Calculated properties

C16H10ZnN4S4 (space group C2), -1% biaxial strain in the (010) plane by DFT (LDA) -> hole mass (harmonic mean over directions) 4.148 m_e
Tl2Te (thallium(I) telluride) (space group P-3m1, trigonal) by DFT-PBEsol (remark: doubtful: it relaxed to a cell whose proportions differ from the given one's by over 8%) -> volume 33.7 Å³ per atom [expt.: Tl2Te (C2/c): volume 32.68 Å³/atom (293 K, diffraction)]
PbSn3O8 (space group Pm, monoclinic), biaxially strained by +2% in the (001) plane by SCAN+rVV10 -> theoretical band gap 0.63 eV
TiSe5 (space group Cmcm, orthorhombic), under 1.5 GPa by r2SCAN+D3(BJ) -> volume 23.1 Å³ per atom
AlMg2LiSe4 (space group I-4, tetragonal) by DFT-PBEsol -> bulk modulus 44 GPa
H4MnAs3NS6 (space group R3, rhombohedral), biaxially strained by +1.5% in the (0001) plane by hybrid DFT (HSE06) -> lattice constant a 9.420 Å, lattice constant c 11.26 Å, density 2.822 g/cm³, mean distance to the nearest neighbour 1.846 Å, shortest distance from As to its first shell of neighbours 2.180 Å, longest distance from As to its first shell of neighbours 2.323 Å [expt.: unstrained H4MnAs3NS6 (R3): a = 9.187, c = 10.854 Å (93 K, diffraction)]
Bi2O2ClBr, sheet, +1% biaxial strain in its plane by DFT (r2SCAN) -> energy relative to the unstrained cell 1.772 meV/atom, mean in-plane stress, positive in tension 1.299 N/m
Ni3TiSi2 (space group P-6m2, hexagonal) by DFT (r2SCAN) -> net magnetic moment 0.11 μB per atom
Ag2CdSiS3Te (space group Cm) by DFT (r2SCAN) -> volume 24.2 Å³ per atom
C2H6Cl5SeTa (space group Cmc2_1, orthorhombic) by HSE06+D3(BJ) -> theoretical smallest direct gap 3.245 eV
Au3Sr4Sb (space group I4/mmm, tetragonal), biaxially strained by -2% in the (001) plane by DFT (r2SCAN) -> strain normal to the (001) plane 1.553 %
Co3Pt3Cu (space group Cm) by PET-OMat-S (machine-learned potential) -> formation energy -0.04 eV per atom
SnPt6Co (space group P4/mmm, tetragonal) by AM05 -> formation energy -0.18 eV per atom
C8H6S2 (space group P2_1/c, monoclinic), +1.5% strain along [001], no Poisson relaxation by rVV10 -> hole mass (harmonic mean over directions) 3.921 m_e, energy relative to the unstrained cell 0.151 meV/atom, uniaxial stress, positive in tension 0.221 GPa
Sn6Ag5Au (space group P-3m1, trigonal) by DFT-PBEsol -> volume 22.4 Å³ per atom
MnOBr (space group Pmmn) by BEEF-vdW -> formation energy -1.35 eV per atom
Zn2La3N3P2 (space group I4/mmm, tetragonal) by vdW-DF2 -> density of states within about 0.2 eV of the Fermi level 0.435 states/eV per atom
AlRu5Ti4 (space group P4/mmm, tetragonal) by SevenNet-l3i5 (machine-learned potential) -> volume 14.5 Å³ per atom
BaCaTaNbO6 (space group F-43m), +3% uniaxial strain along [001] by DFT (r2SCAN) -> density 6.724 g/cm³, mean distance to the nearest neighbour 2.183 Å, shortest distance from Ca to its first shell of neighbours 2.846 Å, longest distance from Ca to its first shell of neighbours 2.898 Å, mean transverse strain -0.616 %
NiRu2Mn2Co3 (space group P-4m2, tetragonal) by DFT-PBEsol -> density 10.20 g/cm³, mean distance to the nearest neighbour 2.492 Å, lattice constant a 3.525 Å, lattice constant c 7.179 Å, mean distance from the Ru site to its 12 nearest neighbours 2.508 Å
ordered ScHf0.5Zr1.5Zn3 (space group I4mm, tetragonal), biaxially strained by +2% in the (001) plane by SCAN+rVV10 -> density of states within about 0.4 eV of the Fermi level 0.662 states/eV per atom
SbNO2F6 (space group Cmmm) by r2SCAN+D3(BJ) (remark: doubtful) -> theoretical band gap 4.05 eV
AlAgGeO4 (space group I-4, tetragonal), biaxially strained by +2.4% in the (001) plane by SCAN -> mean electron effective mass 0.46 electron masses
Se3Te2 (space group Cc, monoclinic), ε_biax = +3.6% in the (001) plane, all other strains zero by rev-vdW-DF2 -> mean distance to the nearest neighbour 2.516 Å, shortest distance from Se to its first shell of neighbours 2.450 Å, longest distance from Se to its first shell of neighbours 2.636 Å